Calculated properties

ScSbSe (P4/nmm)
functional: r2SCAN meta-GGA
lattice constant a: 4.051 Å
lattice constant c: 8.456 Å
density: 5.880 g/cm³
mean distance to the nearest neighbour: 2.780 Å
mean distance from Se to its 5 nearest neighbours: 2.901 Å

YSi2 (P6/mmm), Ti at the Si position (Ti_Si), site fraction 1/24
functional: r2SCAN meta-GGA
lattice constant a: 4.092 Å
lattice constant c: 3.986 Å
mean distance from the doped site to its 3 nearest neighbours: 2.392 Å
change in volume per atom: 0.972 %

NiPt6W (P4/mmm)
functional: DFT (PBEsol)
lattice constant a: 3.885 Å
lattice constant c: 7.691 Å

A15 IrCr3, W at the Ir position (W_Ir), site fraction 1/8
functional: r2SCAN meta-GGA
lattice constant a: 4.619 Å
mean distance from the doped site to its 12 nearest neighbours: 2.592 Å
change in volume per atom: 0.510 %

Sc6Mg2C (Fm-3m), N at the C position (N_C), site fraction 1/4
functional: r2SCAN meta-GGA
lattice constant a: 9.214 Å
mean distance from the doped site to its 6 nearest neighbours: 2.219 Å
change in volume per atom: -0.854 %

Ni2SrSi (Pmmn)
functional: r2SCAN meta-GGA
lattice constant a: 3.993 Å
lattice constant b: 6.480 Å
lattice constant c: 5.673 Å
density: 5.274 g/cm³
mean distance to the nearest neighbour: 2.491 Å
shortest distance between two atoms: 2.324 Å
lab value: a = 4.03, b = 6.512, c = 5.684 Å (X-ray diffraction, on the paper's own axes)

WV2CrN4 (P-6m2)
functional: r2SCAN meta-GGA
lattice constant a: 2.769 Å
lattice constant c: 10.65 Å

Bi2Sb4S3Te6 (Cm)
functional: HSE06+D3
lattice constant a: 20.59 Å
lattice constant b: 4.163 Å
lattice constant c: 13.83 Å
density: 6.401 g/cm³
mean distance to the nearest neighbour: 2.860 Å
β of the conventional cell: 129.4 °

HgCd4Mg2Se7 (R3m)
functional: r2SCAN meta-GGA
lattice constant a: 4.307 Å
lattice constant c: 73.77 Å

Ir2CaSiGe (P4/nmm)
functional: r2SCAN meta-GGA
lattice constant a: 4.171 Å
lattice constant c: 9.919 Å

chalcopyrite-type CuPN2, Ru at the Cu position (Ru_Cu), 6.25% Ru doping
functional: r2SCAN meta-GGA
lattice constant a: 4.476 Å
lattice constant c: 7.683 Å
mean distance from the doped site to its 4 nearest neighbours: 2.143 Å
change in volume per atom: 0.547 %

wurtz-stannite CdCu2SiS4, Mn at the Si position (Mn_Si), site fraction 1/4
functional: r2SCAN meta-GGA
lattice constant a: 7.623 Å
lattice constant b: 6.460 Å
lattice constant c: 6.278 Å
mean distance from the doped site to its 4 nearest neighbours: 2.281 Å
change in volume per atom: 1.115 %

TiRb2F5 (Immm)
functional: DFT (PBEsol)
lattice constant a: 4.015 Å
lattice constant b: 6.305 Å
lattice constant c: 11.66 Å
density: 3.531 g/cm³
mean distance to the nearest neighbour: 2.162 Å
mean distance from Ti to its 6 nearest neighbours: 1.974 Å

Al5CuTa2 (P4/mmm), Mn at the Cu position (Mn_Cu), site fraction 1/4
functional: r2SCAN meta-GGA
lattice constant a: 3.815 Å
lattice constant c: 8.521 Å
mean distance from the doped site to its 12 nearest neighbours: 2.784 Å
change in volume per atom: 0.244 %

Si2C (I-4m2), Ga substituting for Si (next to 4 C), 1 in 20
functional: r2SCAN meta-GGA
lattice constant a: 3.286 Å
lattice constant c: 14.58 Å
mean distance from the doped site to its 4 nearest neighbours: 2.075 Å
change in volume per atom: 0.640 %

Ga4In4Se7Te (Pm), Pb at the In position (Pb_In) (site 1 of 4), 25% Pb doping
functional: r2SCAN+D3(BJ)
lattice constant a: 6.881 Å
lattice constant b: 3.955 Å
lattice constant c: 16.69 Å
mean distance from the doped site to its 4 nearest neighbours: 2.827 Å
change in volume per atom: 1.981 %

Mo3TaSe6Te2 (P1), Br at the Te position (Br_Te) (next to 1 Mo and 2 Ta), site fraction 1/4
functional: r2SCAN+D3(BJ)
lattice constant a: 3.380 Å
lattice constant b: 5.856 Å
lattice constant c: 13.64 Å
mean distance from the doped site to its 3 nearest neighbours: 2.631 Å
change in volume per atom: -1.333 %

MgZnSSe (Cm), Li substituting for Zn (next to 1 S and 3 Se), 1 in 8
functional: r2SCAN meta-GGA
lattice constant a: 14.95 Å
lattice constant b: 3.947 Å
lattice constant c: 7.012 Å
mean distance from the doped site to its 4 nearest neighbours: 2.482 Å
change in volume per atom: 0.035 %

GaNi6Fe (P4/mmm)
functional: DFT (PBEsol)
lattice constant a: 3.514 Å
lattice constant c: 6.978 Å
density: 9.205 g/cm³
mean distance to the nearest neighbour: 2.458 Å
mean distance from Ga to its 12 nearest neighbours: 2.498 Å

GeSi5 (P2)
functional: r2SCAN meta-GGA
lattice constant a: 5.477 Å
lattice constant b: 5.477 Å
lattice constant c: 8.656 Å

Ir2TbB2 (Fddd)
functional: DFT (PBEsol)
lattice constant a: 5.818 Å
lattice constant b: 9.225 Å
lattice constant c: 10.72 Å
density: 13.05 g/cm³
mean distance to the nearest neighbour: 2.235 Å
shortest distance between two atoms: 2.058 Å

Mo3TaS7Se (P3m1), As at the Se position (As_Se), site fraction 1/4
functional: r2SCAN+D3(BJ)
lattice constant a: 3.228 Å
lattice constant c: 24.64 Å
mean distance from the doped site to its 3 nearest neighbours: 2.534 Å
change in volume per atom: -0.322 %

AgLaMgCa (P4mm), In at the Mg position (In_Mg), site fraction 1/8
functional: r2SCAN meta-GGA
lattice constant a: 3.806 Å
lattice constant c: 7.901 Å
mean distance from the doped site to its 14 nearest neighbours: 3.604 Å
change in volume per atom: -0.525 %

Au4MnHf (P4/mmm), Zr at the Hf position (Zr_Hf), site fraction 1/4
functional: r2SCAN meta-GGA
lattice constant a: 3.493 Å
lattice constant c: 8.730 Å
mean distance from the doped site to its 10 nearest neighbours: 2.903 Å
change in volume per atom: 0.329 %

GdS2 (P21/c)
functional: DFT (PBEsol)
lattice constant a: 7.867 Å
lattice constant b: 3.881 Å
lattice constant c: 7.757 Å
lab value: a = 7.926 Å (diffraction, on the paper's own axes)

Al5GaSc2N8 (Cm)
functional: r2SCAN meta-GGA
lattice constant a: 11.21 Å
lattice constant b: 6.422 Å
lattice constant c: 5.098 Å

SnHfSe2Te2 (P3m1), Br at the Te position (Br_Te) (next to 3 Hf), site fraction 1/8
functional: r2SCAN+D3(BJ)
lattice constant a: 3.900 Å
lattice constant c: 12.98 Å
mean distance from the doped site to its 3 nearest neighbours: 2.822 Å
change in volume per atom: -1.067 %

Zn3Pd2Sc (P6/mmm)
functional: r2SCAN meta-GGA
lattice constant a: 5.075 Å
lattice constant c: 4.303 Å

SrPO3F (P21/c)
functional: HSE06 hybrid DFT
lattice constant a: 6.776 Å
lattice constant b: 7.125 Å
lattice constant c: 8.760 Å
density: 3.684 g/cm³
mean distance to the nearest neighbour: 1.694 Å
β of the conventional cell: 127.7 °
lab value: a = 6.717, b = 7.118, c = 8.67 Å (293 K, powder X-ray diffraction, on the paper's own axes)

MnCs2Br6 (Fm-3m)
functional: HSE06 hybrid DFT
lattice constant a: 10.93 Å
density: 4.073 g/cm³
mean distance to the nearest neighbour: 2.779 Å
shortest distance between two atoms: 2.467 Å

WAl5 (P6322), Re substituting for Al (site 3 of 3), 1 in 30
functional: r2SCAN meta-GGA
lattice constant a: 4.854 Å
lattice constant c: 8.876 Å
mean distance from the doped site to its 12 nearest neighbours: 2.756 Å
change in volume per atom: -0.267 %

FrNa2Cu3P2 (R-3m)
functional: r2SCAN meta-GGA
lattice constant a: 5.209 Å
lattice constant c: 24.15 Å